Simulation summary

[GW (G0W0 from PBE)] Br3Sb (space group #148): calculated smallest direct gap = 3.365 eV
[PBEsol] Ge2Si (space group C2/m), +1% biaxial strain in the (001) plane: calculated smallest direct gap = 0.802 eV
[TASK] chalcopyrite AgInTe2: calculated smallest direct gap = 1.022 eV [experimental value: smallest direct gap 1.12 eV (300 K, absorption)]
[GW (G0W0 from PBE)] alpha-GeTe (space group #160): calculated smallest direct gap = 1.092 eV
[PBE] rutile (O2Ti), (001) biaxial strain, ε = +1%: calculated smallest direct gap = 1.908 eV [experimental value: unstrained O2Ti (rutile, P42/mnm): smallest direct gap 3.2 eV]
[WC] BiCl3 (space group #176): calculated smallest direct gap = 3.104 eV
[HSEsol] Y2AgCuCl8 (space group P-4): calculated smallest direct gap = 4.626 eV
[GLLB-SC] HfO4Sn (space group #164), (0001) biaxial strain, ε = -1%: calculated smallest direct gap = 4.748 eV
[PBE0@PBE] Mg5Se6Te2Zn3 (space group #1), P1 site ordering, fraction of unlike pairs = 54%: calculated smallest direct gap = 3.062 eV
[HSE06] Sc2PbSnO6 (space group R-3): calculated smallest direct gap = 4.565 eV
[HSE06@PBE] Ba3O9Sn2Zr (space group #123), at 8 GPa: calculated smallest direct gap = 4.008 eV
[PBEsol+D3] β-N4Si3: calculated smallest direct gap = 4.323 eV [experimental value: N4Si3 (cubic spinel, Fd-3m): band gap 4.8 eV (powder, soft X-ray absorption and emission spectroscopy)]
[PBEsol] GaN3Sc2 (space group #164), (0001) biaxial strain, ε = +2.4%: calculated smallest direct gap = 2.003 eV
[PBE] Cd2IP, two-dimensional crystal: calculated smallest direct gap = 0.597 eV
[GW (G0W0 from PBE)] B1 OZn, uniaxial strain ∥ [110]: +2%, transverse dimensions constant: calculated smallest direct gap = 3.121 eV [experimental value: unstrained OZn (wurtzite, P63mc): band gap 3.37 eV (bulk)]
[WC] AlGa3In2N6 (space group #8), +0.5% uniaxial deformation along [100]: calculated smallest direct gap = 0.946 eV
[HSE06] BiNbO8Si2 (space group #119), +0.75% uniaxial deformation along [001]: calculated smallest direct gap = 2.052 eV
[B3LYP] PdSSe (space group #14), (010) biaxial strain, ε = -2.4%: calculated smallest direct gap = 2.062 eV [experimental value: unstrained PdSSe (alloy, Pbca): band gap 0.65 eV]
[PBEsol] Ga2Al5As7 (space group C2), C2 order with 48% unlike pairs: calculated smallest direct gap = 1.438 eV
[HSE06@PBE] MgTe4Zn3 (space group #25): calculated smallest direct gap = 2.094 eV [experimental value: MgTe4Zn3 (alloy, F-43m): band gap 2.4 eV (UV-vis-NIR transmittance)]
[HSE06] WZ AlAs: calculated smallest direct gap = 2.545 eV [experimental value: AlAs (F-43m): smallest direct gap 3.02 eV (at room temperature)]
[PBE0@PBE] Ge2MgN4Pb (space group #8), at 2 GPa: calculated smallest direct gap = 3.101 eV
[GW (G0W0 from PBE)] NiSiTi (space group #216): calculated smallest direct gap = 2.047 eV
[HSE06@PBE] AlClO (space group #59), +1% uniaxial deformation along [100]: calculated smallest direct gap = 7.466 eV
[GW (G0W0 from PBEsol)] BrCsF6 (space group #148), -1.5% uniaxial deformation along [0001]: calculated smallest direct gap = 7.072 eV
[LDA] Sc2Ge2S5 (space group P-3m1): calculated smallest direct gap = 0.887 eV
[HSE06] GaInSSe (space group #156), at 4 GPa: calculated smallest direct gap = 1.680 eV
[PBEsol] MoTe8W3 (space group #187), +2.4% uniaxial deformation along [11-20]: calculated smallest direct gap = 0.802 eV
[r2SCAN+D3(BJ)] brucite MgH2O2 (space group P-3m1), +6.75% shear strain between [0001] and [1-100]: calculated smallest direct gap = 5.295 eV
[HSE06] BGaP2 (space group #115), at the lattice parameters of InBP2: calculated smallest direct gap = 1.812 eV
[PW91] PbSeSnTe (space group #160): calculated smallest direct gap = 0.262 eV
[B3LYP+D3(BJ)-ATM] HfO4Ti (space group #12): calculated smallest direct gap = 5.401 eV